Calculated properties

With r2SCAN+rVV10, we obtain for GaBNP (space group Pmm2, orthorhombic) (on the lattice of AlBNP) a mean NN distance of 1.762 Å and a Ga-site bond distance averaged over the first neighbor shell of 1.738 Å.
With SevenNet-l3i5 (machine-learned potential), we obtain for W2SnReS8 (space group P3m1, trigonal) (remark: doubtful: it includes the strain energy of another functional's geometry) an E_form of -0.43 eV atom⁻¹.
Calculations on Nb2AsP (space group Cm) with WC yield a mean density of states in a window of roughly ±0.4 eV centred on E_F of 0.287 states/eV per atom.
With vdW-DF-C09, we obtain for InSb3S6 (space group R3m, rhombohedral) (+2.25% shear strain between [11-20] and [1-100]) a calculated minimum vertical band gap of 0.410 eV.
Calculations on ordered Hf0.5Zr0.5O2 (space group Pmn21, orthorhombic) (at 2 GPa) with DFT-PBE yield an a of 3.242 Å, a cell length b of 9.737 Å, a lattice constant c of 4.867 Å, a crystal density of 7.213 g/cm^3, a mean NN distance of 2.100 Å and a mean Zr-site bond distance (CN = 6) of 2.104 Å.
In the lab, ReB2 (P63/mmc) at ambient pressure shows a volume of 9.08 Å³/atom (diffraction). Calculations on hexagonal rhenium diboride (at 1.5 GPa) with SevenNet-l3i5 (machine-learned potential) yield a volume per atom of 9.2 Å3/atom.
Calculations on HfZrNbN3 (space group I4mm) (-0.8% biaxial strain in the (001) plane) with DFT-PBE yield a volume per atom of 11.4 Å3/atom.
Calculations on magnesium metastannate (space group R32, rhombohedral) with DFT-PBEsol (remark: doubtful: it includes the strain energy of another functional's geometry) yield an E_form of -2.22 eV atom⁻¹.
Experiment gives NaBr (Fm-3m) a band gap of 7.1 eV. With PBE0@PBE, we obtain for rock-salt NaBr (space group Fm-3m) a calculated E_g of 6.11 eV.
With DFT-PBEsol, we obtain for FeCo3 (space group P-3m1, trigonal) (P-3m1 order with 25% unlike pairs) a volume per atom of 10.5 Å3/atom.
With DFT-r2SCAN, we obtain for thorium monosilicide (space group P63/mmc, hexagonal) (+3% uniaxial strain along [0001], other dimensions held) a mean density of states in a window of roughly ±0.2 eV centred on E_F of 0.164 states/eV per atom, a ⟨v_F⟩ of 3.366 10⁵ m/s, a strain energy of 16.52 meV atom⁻¹ and an axial stress under uniaxial loading (tensile positive) of 4.961 GPa.
With MACE-MPA-0 (machine-learned potential), we obtain for B2 TiZn (space group Pm-3m, cubic) an E_form of -0.19 eV atom⁻¹.
Calculations on PtCu5 (space group Cmmm, orthorhombic) (-2% uniaxial strain along [001]) with PET-OMAD-S (machine-learned potential) yield a volume per atom of 12.0 Å3/atom.
With DFT (LDA), we obtain for ordered CuIn0.5Ga0.5O2 (space group P-3m1, trigonal) (remark: doubtful) a reciprocal of the direction-averaged inverse hole effective mass of 3.001 mₑ.
Calculations on In2GaAl3N6 (space group Cm) (-1.5% biaxial strain in the (001) plane) with DFT-PBE yield a strain energy of 5.466 meV atom⁻¹ and an average in-plane stress (σ_xx + σ_yy)/2 (tensile > 0) of -4.665 GPa.
With DFT (LDA), we obtain for K5F3Cl2 (space group R-3m) (at 3 GPa) an electron effective mass m* of 0.51 mₑ.